Simulation summary

Formula & Symmetry & System & observed & Functional & Remark & Result \\
\hline
MnAgZnIn & P4mm & -2.25% uniaxial strain along [110] & - & PBEsol & doubtful: it relaxed to a cell whose proportions differ from the given one's by over 8% & cell volume per atom 15.8 A^3/atom \\
tetragonal Ga$_{2}$AlN$_{3}$ & I$\bar{4}$m2, tetragonal & -2.25% biaxial strain in the (110) plane & Ga2AlN3 (alloy, P63mc): band gap = 4.09 eV (film, photoluminescence peak) & mBEEF & - & computed direct band gap 3.009 eV \\
rock salt yttrium(III) nitride & - & +1% biaxial strain in the (001) plane & unstrained YN (Fm-3m): volume = 14.65 Å³/atom (diffraction) & HSE06 & - & cell volume per atom 14.8 A^3/atom \\
Y2LuRu2In & I4/mmm & - & - & PET-MAD-S 1.6 (machine-learned potential) & - & shear sound speed (polycrystalline) 2.297 km s⁻¹; Debye temperature from elastic wave velocities 275.2 K \\